Simulation summary

| Crystal | Symmetry | Case | Method | Remark | Result | observed |
|---|---|---|---|---|---|---|
| trigonal RhPI2 | P3m1 | - | HSE06+D3(BJ) | - | mean atomic volume 24.5 A^3/atom | - |
| trigonal Sn5PbTe6 | P-31m | - | PET-OMat-S (machine-learned potential) | - | speed of sound (shear waves, polycrystal) 1.656 km/s; θD^el 169.8 K | - |
| tetragonal W2SiP | P4mm | - | hybrid DFT (HSE06) | - | calculated energy gap 0.00 eV | - |
| trigonal PdAuIn2 | P-3m1 | - | hybrid DFT (HSE06) | - | calculated energy gap 0.00 eV | - |
| monoclinic ZrSSe | P2_1/m | ε_biax = -0.75% in the (100) plane | r2SCAN+D3(BJ) | - | lowest q = 0 optical phonon frequency ν_opt (minus sign if imaginary) 69.27 cm^-1 | - |
| orthorhombic BaLi3 | Pmmm | lattice fixed to that of BaMg3 | LDA+SOC | - | calculated energy gap 0.00 eV | - |
| tetragonal lithium gallium disulfide | P-4m2 | - | rSCAN | - | conduction-band effective mass 0.26 m0 | - |
| ZrNbAl3Ga | R3m | - | DFT (r2SCAN) | - | calculated density 5.642 g/cc; avg. NN distance rNN 2.727 Å; lattice parameter a 5.206 Å; c-axis lattice parameter 12.59 Å; mean bond length at the Al site for 6-fold coordination 2.596 Å; mean bond length at the Ga site for 6-fold coordination 2.582 Å | - |
| NiIrCo2 | F222 | - | DFT-PBEsol | doubtful: it relaxed to a cell whose proportions differ from the given one's by over 8% | density of states N(E) averaged over approximately EF ± 0.4 eV 1.467 states/eV per atom; near-EF spin polarization -15.06 %; Γ-point frequency of the computational cell's topmost phonon branch 274.8 cm^-1; largest atomic spin magnetic moment 1.523 Bohr magnetons; ΔH_mix relative to IrCo (I41/amd) and NiCo (I41/amd) 44.29 meV per atom | - |
| monoclinic Ta6C5 | C2/m | ε_biax = -1% in the (001) plane | BEEF-vdW | - | density of states N(E) averaged over approximately EF ± 0.4 eV 0.326 states/eV per atom; energy difference ΔE with respect to the unstrained lattice 3.901 meV per atom; mean in-plane stress σ∥ (positive = tensile) -5.252 GPa | - |
| trigonal Cu3CdZn2O6 | P3m1 | - | MACE-MPA-0 (machine-learned potential) | - | formation enthalpy -0.96 eV/atom | - |
| Sc4Ir2Au | R-3m | - | BEEF-vdW | - | formation enthalpy -0.82 eV/atom | - |
| rhombohedral ordered Cd0.25Hg0.5Zn0.25S | R3m | - | PBEsol+D3(BJ) | - | mean atomic volume 23.2 A^3/atom | - |
| K2NiF4-type dibarium stannate | - | - | DFT-PBEsol | - | Γ-point frequency of the computational cell's topmost phonon branch 699.8 cm^-1 | - |
| LaInAlGe2 | P3m1 | on the lattice of SrInAlGe2 | hybrid DFT (HSE06) | - | density of states N(E) averaged over approximately EF ± 0.2 eV 0.412 states/eV per atom | - |
| rhombohedral Na3WO3F3 | R3 | +1.2% [0001] uniaxial strain | DFT-PBEsol | - | energy difference ΔE with respect to the unstrained lattice 0.319 meV per atom; longitudinal stress in uniaxial tension (+) or compression (−) 0.638 GPa | - |
| tetragonal CaRhAl4Si2 | P4/mmm | - | PBEsol+DMFT | - | long-time d-shell moment in the paramagnet (maximum over sites) 0.022 Bohr magnetons; maximum short-time (τ = 0) d-shell moment 1.063 Bohr magnetons; quasiparticle mass renormalization 1.005 | - |
| 2H-NbSe2 | P63/mmc | +3% shear strain between [1-100] and [0001] | rVV10 | - | density of states N(E) averaged over approximately EF ± 0.2 eV 1.010 states/eV per atom; energy difference ΔE with respect to the unstrained lattice 0.323 meV per atom; shear stress τ 0.142 GPa | - |
| cubic CuPbSb | P2_13 | - | PBEsol+D3(BJ) | - | formation enthalpy 0.12 eV/atom | - |
| Ag2ZnSnS4 | I-42m | +1% biaxial strain in the (110) plane, other dimensions held | RS-DDH | - | calculated Eg^dir 1.407 eV | - |
| tetragonal TaW5Nb2 | I4/mmm | - | DFT (r2SCAN) | - | density of states N(E) averaged over approximately EF ± 0.2 eV 0.459 states/eV per atom | - |
| trigonal Ba2SrO3 | P-3m1 | - | DFT-PBEsol | - | conduction-band effective mass 0.51 m0 | - |
| HfMoPt4 | Pmmm | - | PET-OMat-S (machine-learned potential) | without LO-TO splitting | top zone-centre optical mode 183 cm^-1 | - |
| orthorhombic SnZn3Se2Te2 | Amm2 | - | DFT (r2SCAN) | - | directionally averaged hole effective mass (harmonic mean) 0.472 m0 | - |
| trigonal ordered In0.5Ga0.5N | P3m1 | - | hybrid DFT (HSE06) | - | calculated energy gap 1.47 eV | In0.5Ga0.5N (alloy, wurtzite, P63mc): band gap 1.75 eV (film, 295 K, optical absorption) |
| hexagonal MgGa5 | P-62m | - | DFT-PBEsol | doubtful | density of states N(E) averaged over approximately EF ± 0.2 eV 0.360 states/eV per atom | - |
| hexagonal MoPt3 | P6_3/mmc | - | DFT (r2SCAN) | - | lattice parameter a 5.526 Å; c-axis lattice parameter 4.613 Å; calculated density 18.55 g/cc; avg. NN distance rNN 2.707 Å; mean bond length at the Mo site for 12-fold coordination 2.772 Å | - |
| rhombohedral ScAgTe2 | R3m | - | DFT (r2SCAN) | - | mean atomic volume 29.2 A^3/atom | - |
| tetragonal Ag2CuVTe4 | P-42m | - | DFT-PBEsol | - | formation enthalpy -0.14 eV/atom | - |
| orthorhombic KScTi2O6 | Imm2 | lattice fixed to that of KScHf2O6 | DD-r2SCANH | - | calculated Eg^dir 4.175 eV | - |
| tetragonal zinc orthogermanate | I-42d | lattice fixed to that of Zn2SiO4 | DFT (r2SCAN) | - | avg. NN distance rNN 1.801 Å; average Ge-site bond length (4 nearest neighbors) 1.748 Å | - |
| Au7Ge | Fm-3m | - | r2SCAN+rVV10 | - | formation enthalpy 0.08 eV/atom | - |